DFT results

When a two-dimensional structure of orthorhombic WMoS4 [Pmmn] (2 layers) is calculated with LDA, the ionization potential is 5.6 eV.
When the (001) surface of theta-Al2O3 [C2/m] (10.9 Å film) is calculated with rSCAN, the ionization potential is 7.0 eV.
We ran PBE on orthorhombic Ga3P2As(010) surface [Imm2] (5.9 Å film) and found that its ionization potential is 5.1 eV.
When a two-dimensional structure of tetragonal CdTeMoO6 [P-421m] (1 layer) is calculated with LDA, the ionization potential is 8.2 eV.
When the (110) surface of orthorhombic tridymite (SiO2) [C2221] (4.4 Å film) is calculated with PBE+D3, the ionization potential is 8.4 eV. In experiments on SiO2 (amorphous), the ionisation energy is 9.4 eV.
When a two-dimensional structure of rhombohedral ZrSSe [R3m] (1 layer) is calculated with PBE+D3(BJ) (remark: doubtful), the ionization potential is 6.5 eV.
When a two-dimensional structure of trigonal Ga2TeSe [P3m1] (4 layers) is calculated with PBE+D3(BJ) (remark: doubtful), the ionization potential is 4.2 eV.
When a two-dimensional structure of Al4In2TeSe3S2 is calculated with PBEsol (remark: doubtful), the ionization potential is 6.0 eV.
We ran HSE06+D3(BJ) on trigonal GaAlPSb(11-20) surface [P3m1] (8.2 Å film) and found that its ionization potential is 5.4 eV.
We ran PBE on a neutral sulfur vacancy in a sheet of MoSTe (under +1% of biaxial strain in its plane, 36-atom cell) (remark: doubtful) and found that its ionization potential is 4.2 eV.
When trigonal Pb3SSeTe(11-20) surface [P3m1] (6.4 Å film) is calculated with LDA, the ionization potential is 4.7 eV.
We ran PBE on trigonal CdZnSSe(11-20) surface [P3m1] (4.1 Å film) and found that its ionization potential is 6.1 eV.
We ran r2SCAN+D3(BJ) on a (11-20)-oriented film of Ga2PSb (about 8 Å thick, with As for the outermost Sb) and found that its ionization potential is 5.4 eV.
We ran HSE06 on trigonal HfZr2S6(11-20) surface [P-3m1] (9.4 Å film) and found that its ionization potential is 5.7 eV.
We ran RPBE on trigonal In2AlNP2(11-20) surface [P3m1] (7.7 Å film) and found that its ionization potential is 5.2 eV.
When orthorhombic Mg4CdO5(010) surface [Immm] (4.3 Å film) is calculated with LDA, the ionization potential is 5.4 eV.
We ran rSCAN on a two-dimensional structure of monoclinic HfSnS4 [C2/m] (3 layers) and found that its ionization potential is 6.9 eV.
When tetragonal RbNaF2(110) surface [P4/mmm] (7.9 Å film) is calculated with PBEsol, the ionization potential is 5.6 eV.
We ran PBE on the (110) surface of InN [F-43m] (8.9 Å film) and found that its ionization potential is 5.2 eV.
We ran PBEsol on the (100) surface of SnGe [Pmma] (8.6 Å film, hydrogen-capped) and found that its ionization potential is 4.4 eV.
We ran r²SCAN on the (110) surface of chalcopyrite CuInSe2 [I-42d] (8.3 Å film) and found that its ionization potential is 5.2 eV. When CuInSe2 (I-42d) is measured, the ionisation energy is 5.65 eV (single crystal, (011) face, photoelectron spectroscopy).
We ran PBEsol on the (100) surface of CsCuO [Cmcm] (11.8 Å film) and found that its ionization potential is 2.3 eV.
We ran PBE on a sheet of Sb8Te7S5 (remark: doubtful) and found that its ionization potential is 5.1 eV.
We ran PBEsol on the (100) surface of InScO3 [C2/m] (11.5 Å film) and found that its ionization potential is 6.2 eV.